DFT results

We ran PBE on TiS (space group P63/mmc) (no spin) and found that its mean atomic volume is 14.9 Å³ per atom. When TiS (P63/mmc) is measured, the volume is 15.18 Å³/atom (diffraction).